DFT results

Compound  Space group  System  Functional  Remark  Cell volume per atom [Å3/atom]  measured
intermetallic BaAg5  P6/mmm, No. 191  -  DFT-PBEsol  -  23.0  volume = 21.94 Å³/atom (diffraction)
SiGe  P3m1, No. 156  +2% [0001] uniaxial strain  DFT-PBEsol  -  21.7  -
TiHfCN  R3m  +3% uniaxial strain along [0001]  DFT-PBE  -  11.2  -
platinum ruthenium nickel silicide PtRuNi2Si4  Pm, No. 6  -  DFT-PBE  -  13.4  -
zirconium disulphide (ZrS2)  Fm-3m, No. 225  -  DFT-PBEsol  -  19.7  -
barium lead tin fluoride Ba2PbSnF8  P4mm, No. 99  -  SevenNet-l3i5+D3(BJ) (machine-learned potential)  -  17.8  -
lutetium nickel borocarbide (LuNi2B2C)  I4/mmm, No. 139  -  SevenNet-0 (machine-learned potential)  -  10.6  -
In2SbBi  R3m  -  MACE-MPA-0 (machine-learned potential)  -  37.7  -
AlBNP  P-6m2, No. 187  -  PET-MAD-S 1.6+D3(BJ) (machine-learned potential)  -  14.3  -
ScIn3O6  R3  -2% uniaxial strain along [0001]  DFT-PBEsol  -  12.4  -
hafnium zirconium sulfide HfZrS4  P4/nbm, No. 125  -  DFT-PBEsol  -  19.9  -
lead tin selenide Pb2SnSe3  P-3m1, No. 164  4 GPa  MACE-MPA-0 (machine-learned potential)  -  27.2  -
Au2KBN2  I4/mmm, No. 139  -  DFT-r2SCAN  -  15.5  -
hafnium tungsten nitride HfWN  P31m, No. 157  +0.8% (11-20) biaxial strain  DFT-r2SCAN  -  13.6  -
Cr4ZnSiC2  P-6m2  +0.8% biaxial strain in the (0001) plane  PET-OMAD-S (machine-learned potential)  -  10.6  -
Ag2AuSn  P3m1  +1% biaxial strain in the (0001) plane  vdW-DF-cx  -  19.4  -
orthorhombic dicobalt phosphide  -  -  PET-OMat-S (machine-learned potential)  -  10.7  volume = 10.92 Å³/atom (diffraction)
indium gallium telluride In3GaTe4  I422, No. 97  -2.4% [001] uniaxial strain  optB88-vdW  -  32.6  -
MoFeP2  P-3m1  -  DFT-PBE  -  13.2  -
manganese copper nitride MnCu3N  P4/mmm, No. 123  -  DFT-PBEsol  not the ground state  11.0  -
Si3Ge5  P-43m, No. 215  -0.5% (001) biaxial strain  CHGNet 0.3.0 (machine-learned potential)  -  22.6  -
elemental iron (Fe)  I4/mmm, No. 139  +2.4% [001] uniaxial strain  DFT-PBE  -  11.0  unstrained Fe (Im-3m): volume = 11.78 Å³/atom (298 K, diffraction)
alpha-elemental gallium  -  -  DFT-PBE  doubtful: the k-mesh, or the interpolation on it, may be too coarse  20.4  volume = 19.47 Å³/atom (diffraction)
Au2Nb3S6Te  P-62m  -  DFT (LDA)  -  18.3  -
AlBP2  P-6m2, No. 187  -  PBE+D3(BJ)  -  23.0  -
SnGeO4  Cmmm, No. 65  +1% [100] uniaxial strain  rigid-ion Morse (force field)  -  10.7  -
BST 50/50 (BaSrTi2O6)  Imm2, No. 44  -1.5% (001) biaxial strain  rigid-ion Morse (force field)  doubtful  12.2  -
vanadium selenide V2Se5  I4/mmm, No. 139  2 GPa  DFT-PBEsol  -  32.0  -
palladium nickel germanide PdNiGe2  Pmc21, No. 26  -  DFT-r2SCAN  -  14.7  -
scandium indium nitride Sc2InN3  C2/m, No. 12  ordering with C2/m symmetry, 44% of pairs unlike  PET-MAD-S 1.6 (machine-learned potential)  -  11.7  -
fluorite-type nickel disilicide  -  1.5 GPa  DFT-PBEsol  -  13.0  NiSi2 (Fm-3m) at ambient pressure: volume = 13.17 Å³/atom (diffraction)
intermetallic TiW  R3, No. 146  -  PET-OMat-S (machine-learned potential)  -  16.4  -